DFT results

[DFT (PBEsol)] Au7Cu (I4/mmm): elastic tensor component C44 = 39.73 GPa, polycrystalline Poisson's ratio ν (Hill average) = 0.425, longitudinal wave speed cL in a polycrystal = 3.396 km/s, speed of sound (shear waves, polycrystal) = 1.226 km/s, Debye temperature ΘD from the average sound velocity = 163.3 K
[vdW-DF-cx] Ta2Zn (Fmmm): computed band-gap energy = 0.00 eV
[r2SCAN meta-GGA] F6GeLi2 (P321): ε(0) = 6.3
[DFT-LDA] F6K2Tc (P-3m1) (remark: doubtful: the average over energy may be far from the value at the Fermi level itself, and can even change the other way): density of electronic states g(E) within roughly 0.2 eV on either side of the Fermi level = 1.711 states/eV per atom
[DFT (PBEsol)] FeRu3Al12 (Amm2), -0.75% biaxial strain in the (001) plane: mean atomic volume = 16.5 Å3/atom
[DFT (PBEsol)] ordered Ta0.5Nb0.5C (C2/m), R-3m ordering: mean atomic volume = 11.0 Å3/atom
[PET-MAD-S 1.6 (machine-learned potential)] AlN6Sc4Y (P2/m): min. optical phonon freq. at Γ (imag. as negative) = -51.36 cm^-1
[r2SCAN meta-GGA] Rh3Co4Ni (Pm) (remark: doubtful: it includes the strain energy of another functional's geometry): enthalpy of formation = 0.03 eV/atom
[HSE06 hybrid DFT] ordered GaSc0.5Al1.5N2P (Cm), +2% biaxial strain parallel to (001): mean atomic volume = 14.7 Å3/atom
[PET-OMAD-S (machine-learned potential)] HfGa2-type Al2Ti, +1% biaxial strain parallel to (001): elastic strain energy = 1.980 meV per atom, half-trace of the in-plane stress tensor (compression negative) = 2.018 GPa
[HSE06 hybrid DFT] CdO6SnZn3 (R3m): computed band-gap energy = 1.31 eV
[rSCAN] GeSi5 (C222): conduction-band effective mass = 0.33 m₀
[r2SCAN meta-GGA] TiTaFeNi (F-43m) (remark: doubtful): density = 10.24 g/cm3, mean nearest-neighbour (NN) spacing = 2.625 Å, unit-cell edge length a = 6.062 Å, mean distance between the nickel site and the 8 closest atoms = 2.625 Å
[DFT (PBEsol)] I4Rb2S (I4/mmm) (remark: without LO-TO splitting): highest Γ-point phonon frequency = 212 cm^-1
[TM] TiSHCl (R3m), +1.6% biaxial strain in the (0001) plane: hole effective mass (harmonic mean over directions) = 1.113 m₀
[HLE17] Cl3Si (R-3), -0.8% biaxial strain parallel to (0001) (remark: doubtful): hole effective mass (harmonic mean over directions) = 3.320 m₀
[MACE-MPA-0 (machine-learned potential)] Ir3W (Pm-3m): mean atomic volume = 14.7 Å3/atom; vs measured: Ir3W (P63/mmc): volume 14.35 Å³/atom (diffraction)
[HSE06 hybrid DFT] Ba3SiN3 (R-3): computed band-gap energy = 0.39 eV
[r2SCAN meta-GGA] AuEuGeZn2 (I4mm) (remark: without LO-TO splitting): highest Γ-point phonon frequency = 204 cm^-1
[r2SCAN meta-GGA] Co3Cu2Ho (P6/mmm): mean atomic volume = 13.9 Å3/atom
[DFT (PBEsol)] HfPbS3 (R3c), -2.4% biaxial strain parallel to (0001): computed band-gap energy = 0.87 eV
[PET-OMat-S (machine-learned potential)] Co3Ni2Ti (Amm2): mean atomic volume = 11.5 Å3/atom
[PET-OMat-S+D3(BJ) (machine-learned potential)] C8H12O4 (P-1), under 2 GPa: mean atomic volume = 7.3 Å3/atom; vs measured: C8H12O4 (P-1) at ambient pressure: volume 8.83 Å³/atom (296 K, diffraction)
[r2SCAN+D3(BJ)] OF2 (Pnma), at 4 GPa (remark: doubtful): mean atomic volume = 10.9 Å3/atom
[optPBE-vdW] CoMnNi14 (Amm2): magnetic moment = 0.81 μ_B/atom
[r2SCAN+rVV10] Ge3Mg2O6Zn (Pm): hole effective mass (harmonic mean over directions) = 1.298 m₀, median energy of optical excitations = 6.348 eV
[r2SCAN+rVV10] CdCl2O2Sn2 (C2/m): mean distance between the chlorine site and the 2 closest atoms = 2.632 Å
[DFT (PBEsol)] Pd2PtAuZn (Cmcm): min. optical phonon freq. at Γ (imag. as negative) = 75.61 cm^-1
[SevenNet-0 (machine-learned potential)] In2Ir2MgNb3Ni (Amm2), cell parameters taken from MgZr3Ir2NiIn2 (remark: doubtful: it relaxed to a cell whose proportions differ from the given one's by over 8%): compression modulus = 89 GPa
[r2SCANh] NOSb (I212121), -1.5% axial strain in the [001] direction: computed Eg^dir = 2.778 eV
[HSE06 hybrid DFT] MoPdTi2 (P4/mmm): min. optical phonon freq. at Γ (imag. as negative) = 94.53 cm^-1
[DFT (PBEsol)] MnNd2ReSn2 (P-4m2), under 1.5 GPa: density of electronic states g(E) within roughly 0.2 eV on either side of the Fermi level = 2.418 states/eV per atom, spin polarization around the Fermi energy = 66.75 %, largest atomic spin magnetic moment = 3.029 μB